Simulation summary

[r²SCAN+SOC] cubic double perovskite Ba2FeMoO6: electronic DOS in a window of about ±0.2 eV centered on the Fermi energy = 0.183 states/eV per atom, largest local spin magnetic moment μ_spin = 3.889 μB, max. abs. orbital moment on a single atom = 0.045 μB; vs experimental value: ordered moment = 4.1 μB (for Fe, 10 K, neutron powder diffraction)
[rMS-RPBEl] Co2PtNi (space group Pmma), at 8 GPa: electronic DOS in a window of about ±0.2 eV centered on the Fermi energy = 0.820 states/eV per atom, spin polarization around the Fermi energy = -51.25 %, largest local spin magnetic moment μ_spin = 1.877 μB
[WC] SrNiMnGe2 (space group I-4m2), (110)-plane biaxial strain: -1.5%: electronic DOS in a window of about ±0.2 eV centered on the Fermi energy = 0.607 states/eV per atom, spin polarization around the Fermi energy = 14.99 %, largest local spin magnetic moment μ_spin = 2.810 μB
[DFT (r2SCAN)] Y2Sc2O (space group P4/mmm), at 8 GPa: electronic DOS in a window of about ±0.2 eV centered on the Fermi energy = 0.949 states/eV per atom
[HSE12s] Hf5Pt4Au (space group P4/mmm), on the lattice of Ti5Pt4Au: electronic DOS in a window of about ±0.2 eV centered on the Fermi energy = 0.579 states/eV per atom
[AM05] Nb2C (space group P-3m1), (10-10)-plane biaxial strain: +2.25%: electronic DOS in a window of about ±0.2 eV centered on the Fermi energy = 0.434 states/eV per atom, mean magnitude of the group velocity on the Fermi surface = 4.553 10⁵ m/s, E_strained − E_unstrained = 11.09 meV atom⁻¹, ⟨σ∥⟩ (tension positive) = 6.631 GPa
[DFT (r2SCAN)] Pd4Cu (space group I4/m): electronic DOS in a window of about ±0.2 eV centered on the Fermi energy = 1.541 states/eV per atom
[PBEsol+D3(BJ)] CaAsF (space group Cmcm) (remark: doubtful: the k-mesh, or the interpolation on it, may be too coarse): electronic DOS in a window of about ±0.2 eV centered on the Fermi energy = 0.116 states/eV per atom
[DFT (r2SCAN)] Ir3Rh5 (space group P4/mmm): electronic DOS in a window of about ±0.2 eV centered on the Fermi energy = 1.074 states/eV per atom
[mBEEF] W2Si3C5 (space group Imm2), +3% strain along [010], no Poisson relaxation: electronic DOS in a window of about ±0.2 eV centered on the Fermi energy = 0.369 states/eV per atom
[DFT-LDA] NbSn2Se2S4 (space group C2/m), (001)-plane biaxial strain: +0.75%: electronic DOS in a window of about ±0.2 eV centered on the Fermi energy = 0.282 states/eV per atom
[DFT (PBEsol)] AgCu7 (space group P-6m2), at 9 GPa: electronic DOS in a window of about ±0.2 eV centered on the Fermi energy = 0.313 states/eV per atom
[DFT (r2SCAN)] YMnFeGe2 (space group I-4m2), (001)-plane biaxial strain: +1.5%: electronic DOS in a window of about ±0.2 eV centered on the Fermi energy = 0.553 states/eV per atom, spin polarization around the Fermi energy = -40.03 %, largest local spin magnetic moment μ_spin = 3.572 μB
[DFT (r2SCAN)] Ag2Al3 (space group I4/mmm): electronic DOS in a window of about ±0.2 eV centered on the Fermi energy = 0.226 states/eV per atom
[HISS] CoPt3 (space group I4/mmm): electronic DOS in a window of about ±0.2 eV centered on the Fermi energy = 0.586 states/eV per atom, spin polarization around the Fermi energy = -48.71 %, largest local spin magnetic moment μ_spin = 2.466 μB; vs experimental value: CoPt3 (L1_2 ordered, Pm-3m): ordered moment = 1.64 μB (for Co, bulk, chemically ordered, polarized neutron scattering)
[r²SCAN+rVV10] Mg3Sn5 (space group Pmmm) (remark: doubtful): electronic DOS in a window of about ±0.2 eV centered on the Fermi energy = 0.430 states/eV per atom
[optPBE-vdW] Hf3RhFe2Al3 (space group P-62m): electronic DOS in a window of about ±0.2 eV centered on the Fermi energy = 0.816 states/eV per atom
[DFT (r2SCAN)] Sr2ZrPt3Sb4 (space group P-4m2), (001)-plane biaxial strain: -1.2%: electronic DOS in a window of about ±0.2 eV centered on the Fermi energy = 0.436 states/eV per atom, E_strained − E_unstrained = 2.216 meV atom⁻¹, ⟨σ∥⟩ (tension positive) = -1.218 GPa
[DFT-LDA] BaAu2 (space group P6/mmm): electronic DOS in a window of about ±0.2 eV centered on the Fermi energy = 0.313 states/eV per atom, mean magnitude of the group velocity on the Fermi surface = 6.987 10⁵ m/s
[PBEsol+SOC] L21 MnIr2Ga: electronic DOS in a window of about ±0.2 eV centered on the Fermi energy = 0.609 states/eV per atom, largest local spin magnetic moment μ_spin = 3.315 μB, max. abs. orbital moment on a single atom = 0.096 μB
[r²SCAN+rVV10] IrCoRhAl4 (space group Amm2), (001)-plane biaxial strain: +1%: electronic DOS in a window of about ±0.2 eV centered on the Fermi energy = 0.395 states/eV per atom, E_strained − E_unstrained = 3.167 meV atom⁻¹, ⟨σ∥⟩ (tension positive) = 3.547 GPa
[HISS] CaCo2As2 (space group I4/mmm): electronic DOS in a window of about ±0.2 eV centered on the Fermi energy = 0.262 states/eV per atom, spin polarization around the Fermi energy = 12.78 %, largest local spin magnetic moment μ_spin = 1.008 μB; vs experimental value: ordered moment = 0.37 μB (for Co, 10 K, saturation magnetisation)
[DFT (r2SCAN)] Ru8Ga (space group I4/mmm), on the lattice of Co8Ga: electronic DOS in a window of about ±0.2 eV centered on the Fermi energy = 0.634 states/eV per atom
[TM] Zr3S2Se2Te2 (space group P3m1): electronic DOS in a window of about ±0.2 eV centered on the Fermi energy = 0.229 states/eV per atom